DFT results

Within r²SCAN, monoclinic GeSi5 (C2/m) (keeping the SnSi5 lattice) (remark: without LO-TO splitting) is found to have a highest-frequency Γ mode without LO–TO splitting of 464 cm⁻¹.
Within HSE, rhombohedral lanthanum scandium aluminum oxide La2ScAlO6 (R-3) is found to have a calculated band gap of 6.1 eV.
In the lab, unstrained Ba2V3O9 (P21) shows a volume of 14.70 Å³/atom (diffraction). monoclinic barium vanadium oxide Ba2V3O9 (P2_1) (+1.5% strain applied along the [001] axis) was studied in HSE, where its cell volume per atom equals 15 Å³/atom.
SnSi7 (I-42m) (-3% biaxial strain in the (001) plane, other dimensions held) was studied in GFN1-xTB (tight binding), where its E_strained − E_unstrained equals 27.05 meV atom⁻¹ and its average of the two in-plane principal stresses (tension taken as positive) equals -6.786 GPa.